Simulation summary

Q: What does rVV10 give for MoReSe4 (P-6m2, hexagonal)?
A: The ΔH_f is -0.30 eV per atom.

Task: estimate the LDA+U result for TiSiO4 (F-43m, cubic) (remark: doubtful).
Answer: hole effective mass (harmonic mean over directions) 1.628 mₑ

Q: What does SCAN give for HfZrN (Pm, monoclinic)?
A: The density of states within about 0.4 eV of the Fermi energy is 0.430 states/eV per atom.

Q: What does DFT (PBE) give for Fe2CoZn10 (Fmm2, orthorhombic)?
A: The V/N is 14.0 A^3/atom.

Q: What does SCAN give for Nb2CN (P4/mmm, tetragonal) ((001) biaxial strain, ε = +1%)?
A: The density of states within about 0.2 eV of the Fermi energy is 0.444 states/eV per atom, the average band velocity magnitude at E_F is 7.994 10⁵ m/s and the mean biaxial stress (tension positive) is 6.449 GPa.

Task: estimate the r2SCAN meta-GGA result for GeSiO4 (P-42_1m, tetragonal).
Answer: ΔH_f -2.36 eV per atom

Q: What does PBE+D3(BJ) give for Ca2CdSnCl8 (P4mm, tetragonal) (remark: doubtful)?
A: The hole effective mass (harmonic mean over directions) is 3.390 mₑ.

Task: estimate the MACE-MPA-0 (machine-learned potential) result for ZnGeN2 (R-3m, rhombohedral).
Answer: elastic modulus C11 341.9 GPa, elastic modulus C12 131.9 GPa, elastic modulus C13 65.52 GPa, elastic modulus C33 352.4 GPa and elastic modulus C44 -3.72 GPa

Q: What does Tersoff (force field) give for diamond cubic Si (Fd-3m, cubic) (remark: without LO-TO splitting)?
A: The highest optical phonon frequency at Γ is 536 1/cm.
In the lab, it shows a highest zone-centre phonon of 520 cm⁻¹ (diamond cubic, single crystal, micro-Raman).

Q: What does DFT (PBEsol) give for TiMoSi2 (Pmn2_1, orthorhombic)?
A: The longest Ti bond length in the first coordination shell is 2.661 Å.

Task: estimate the SevenNet-0 (machine-learned potential) result for NbRuCoAl (P4mm, tetragonal) (remark: doubtful: it relaxed to a cell whose proportions differ from the given one's by over 8%).
Answer: bulk modulus K 212 GPa

Task: estimate the DFT (PBEsol) result for GeSi13 (Cm, monoclinic) ((001) biaxial strain, ε = -4.5%).
Answer: longest Ge bond length in the first coordination shell 2.374 Å and strain perpendicular to the (001) plane 3.262 %

Task: estimate the DFT (PBEsol) result for Cu2MnGaSe4 (I-4, tetragonal) ([001] axis strained uniaxially by +1%).
Answer: density of states within about 0.2 eV of the Fermi energy 0.311 states/eV per atom, near-E_F spin polarization 99.89 %, largest single-site spin moment (m_max) 3.819 μ_B, strain energy per atom 0.222 meV/atom and σ (uniaxial, tension positive) 0.381 GPa

Q: What does SevenNet-l3i5 (machine-learned potential) give for Pt3PdGeSi3 (Pm, monoclinic) ([100] axis strained uniaxially by -2%)?
A: The strain energy per atom is 2.277 meV/atom and the σ (uniaxial, tension positive) is -2.353 GPa.

Task: estimate the DFT (PBEsol) result for Na2La2Zr3O10 (I4/mmm, tetragonal).
Answer: hole effective mass (harmonic mean over directions) 1.355 mₑ

Q: What does PET-OMat-S (machine-learned potential) give for zinc-blende GaN (remark: without LO-TO splitting)?
A: The highest optical phonon frequency at Γ is 513 1/cm.
Experimentally, it has a highest zone-centre phonon of 552 cm⁻¹.

Q: What does DFT (PBEsol) give for TiWC (P3m1, trigonal)?
A: The V/N is 12.3 A^3/atom.

Q: What does DFT (PBEsol) give for beta-Cu2P2O7 ((100) biaxial strain, ε = -1%) (remark: not the ground state)?
A: The V/N is 10.9 A^3/atom.
In the lab, unstrained Cu2P2O7 (C2/m) shows a volume of 10.91 Å³/atom (diffraction).

Q: What does DFT-LDA give for L21 Rh2CuSn ((001) biaxial strain, ε = +3.6%)?
A: The V/N is 14.5 A^3/atom.
When unstrained Rh2CuSn (Fm-3m) is measured, the volume is 14.51 Å³/atom (diffraction).

Q: What does rev-vdW-DF2 give for ZnSnO2 (P4mm, tetragonal) (remark: doubtful)?
A: The hole effective mass (harmonic mean over directions) is 0.978 mₑ.

Q: What does DFT (PBEsol) give for SnCrO5 (Pm, monoclinic)?
A: The ΔH_f is -1.44 eV per atom.

Q: What does MACE-MPA-0 (machine-learned potential) give for Mg2CdZnO4 (P4/mmm, tetragonal) (+2% biaxial strain in (110), no Poisson relaxation)?
A: The strain energy per atom is 8.903 meV/atom and the mean biaxial stress (tension positive) is 6.187 GPa.

Task: estimate the DFT-LDA result for Pb3C2Ge (P6_3mc, hexagonal).
Answer: density of states within about 0.4 eV of the Fermi energy 0.293 states/eV per atom

Task: estimate the PET-OMat-S (machine-learned potential) result for SrCaZrTiO6 (F-43m, cubic).
Answer: V/N 13.1 A^3/atom

Task: estimate the MACE-MPA-0 (machine-learned potential) result for TaTiCo6 (P-6m2).
Answer: V/N 12.1 A^3/atom

Q: What does PET-OMat-S (machine-learned potential) give for CrNi3 (R-3m) (-3.6% biaxial strain in the (0001) plane)?
A: The V/N is 10.4 A^3/atom.

Task: estimate the DFT-LDA result for ZrNCl (R-3m, rhombohedral) (external pressure of 4.5 GPa).
Answer: average high-frequency dielectric constant 6.175, n_∞ (orientational average) 2.485 and optical birefringence (extraordinary minus ordinary) -0.386
When ZrNCl (R-3m) at ambient pressure is measured, the electronic permittivity is 5 (in the basal plane, optical reflectivity).

Q: What does r2SCAN meta-GGA give for ScInBi2O6 (R3, rhombohedral) ([0001]–[11-20] shear strain: +2.25%)?
A: The hole effective mass (harmonic mean over directions) is 3.196 mₑ, the strain energy per atom is 0.856 meV/atom and the τ_shear is 0.878 GPa.

Task: estimate the DFT (PBEsol) result for a sheet of AlBr3 (on the lattice of IrBr3) (remark: without LO-TO splitting).
Answer: highest optical phonon frequency at Γ 406 1/cm

Task: estimate the r2SCAN meta-GGA result for a 2D sheet of TaTe2.
Answer: WF 5.03 eV

Q: What does MACE-MPA-0 (machine-learned potential) give for WTiO4 (Cmmm, orthorhombic) (remark: doubtful: it relaxed to a cell whose proportions differ from the given one's by over 8%)?
A: The bulk modulus K is 190 GPa.

Task: estimate the DFT (PBE) result for β-Sn3N4 (-3% biaxial strain in (0001), no Poisson relaxation).
Answer: strain energy per atom 24.10 meV/atom and mean biaxial stress (tension positive) -7.787 GPa